According to r²SCAN+SOC, tetragonal O₃Sb₂ (P4̄2₁c, #114) has a calculated band gap E_g of 2.82 eV. In the lab, O3Sb2 (senarmontite, Fd-3m) shows a band gap of 4.2 eV.

At the r²SCAN+rVV10 level, Mg4SnSe2Te3 (R3m) shows a calculated band gap E_g of 0.25 eV.

According to HSEsol, tetragonal Pt₅Zn (P4/mmm, #123) has a calculated band gap E_g of 0.00 eV.

At the r²SCANh level, Ag2SiS3 (Cc) (at 6 GPa) shows a calculated band gap E_g of 2.81 eV.

At the RS-DDH level, trigonal Cl₆Cs₂Ti (P3̄m1, #164) shows a calculated band gap E_g of 4.80 eV. Experimentally, Cl6Cs2Ti (Fm-3m) has an optical gap of 2.54 eV (film, optical absorption onset).

According to HSE06, orthorhombic Cl₃InLi₂ (Immm, #71) has a calculated band gap E_g of 3.72 eV.

According to optB86b-vdW, tetragonal AsCaLi (I4/mmm, #139) has a calculated band gap E_g of 0.00 eV.

According to r²SCAN+rVV10+SOC, tetragonal CaGa₆Pd (P4/mmm, #123) has a calculated band gap E_g of 0.00 eV.

At the HISS level, SnS2 (Fd-3m) (+3.6% shear strain between [001] and [110]) shows a calculated band gap E_g of 2.28 eV. When unstrained SnS2 (P-3m1) is measured, the optical gap is 2.29 eV (300 K, piezoreflectance).

At the PBE0 level, tetragonal Ag₂GaSe₄Y (I4̄, #82) shows a calculated band gap E_g of 2.88 eV.

According to HISS, tetragonal Bi₃Ga₂In (I4̄m2, #119) has a calculated band gap E_g of 0.00 eV.

At the HSE12s level, L12 MnNi₃ (Pm3̄m, #221) (-0.8% biaxial strain in the (001) plane) shows a calculated band gap E_g of 0.00 eV. In experiments on unstrained MnNi3 (ordered fcc, Pm-3m), the band gap is 0 eV (metallic, no gap).

At the PBEsol level, orthorhombic Mn₂TaV (Cmmm, #65) (remark: doubtful: it relaxed to a cell whose proportions differ from the given one's by over 8%) shows a calculated band gap E_g of 0.00 eV.

At the r2SCAN level, triclinic Mg₂SSe₄TeZn₄ (P1, #1) shows a calculated band gap E_g of 2.31 eV.

At the r²SCAN+SOC level, KHClI (Pm) (at 2 GPa) shows a calculated band gap E_g of 4.04 eV.

According to DD-r²SCANH, B3N2As (I-4m2) has a calculated band gap E_g of 1.86 eV.

At the AM05 level, Ga2AlAs3 (I-4m2) (on the lattice of Ga2AlP3) shows a calculated band gap E_g of 1.38 eV.

At the CAM-B3LYP level, monoclinic Au₂CdS₂SeSiTe (Cm, #8) shows a calculated band gap E_g of 3.14 eV.

At the HSE06 level, cubic AgAuMgZr (F4̄3m, #216) shows a calculated band gap E_g of 0.00 eV.

At the r2SCAN level, trigonal CTi₂ (P3̄1m, #162) shows a calculated band gap E_g of 0.00 eV.

According to rVV10, orthorhombic AgSeTl (Pnma, #62) has a calculated band gap E_g of 0.51 eV.

According to HSE06, orthorhombic HfN₄WZr₂ (Pmm2, #25) has a calculated band gap E_g of 0.00 eV.

According to LDA, rhombohedral Al₂Ga₃P₂Sb₃ (R3m, #160) (+6.75% shear strain between [11-20] and [1-100]) has a calculated band gap E_g of 0.00 eV.

At the revM06 level, InAl2P3 (P3m1) (+1% biaxial strain in the (0001) plane) shows a calculated band gap E_g of 3.35 eV.

At the HISS+SOC level, monoclinic AuBrI₃Tl (Cc, #9) shows a calculated band gap E_g of 1.15 eV.

At the GW (G0W0@HSE06) level, monoclinic Ge₃S₄Sn (Pm, #6) (-2.4% biaxial strain in the (001) plane) shows a calculated band gap E_g of 1.10 eV. Measurements on Ge0.75Sn0.25S (Pnma) find a band gap of 1.4 eV (nanostructure, diffuse reflectance).

According to optPBE-vdW, tetragonal Ag₂PbSe₄Zn (I4̄2m, #121) (at 3 GPa) has a calculated band gap E_g of 0.00 eV.

At the HSEsol level, orthorhombic Ca₅Se₄Te (Immm, #71) shows a calculated band gap E_g of 2.54 eV.

At the LDA level, orthorhombic HfN₄TiZr₂ (Cmmm, #65) shows a calculated band gap E_g of 0.00 eV.

At the MS-PBEl level, Zr4NiCu (I422) shows a calculated band gap E_g of 0.00 eV.

At the r²SCAN+D3(BJ) level, monoclinic Mo₂S₈TiZr (Cm, #8) shows a calculated band gap E_g of 0.00 eV.

At the HSE06 level, cubic FNa₃Te (Pm3̄m, #221) (-2.4% biaxial strain in the (001) plane, other dimensions held) shows a calculated band gap E_g of 3.33 eV.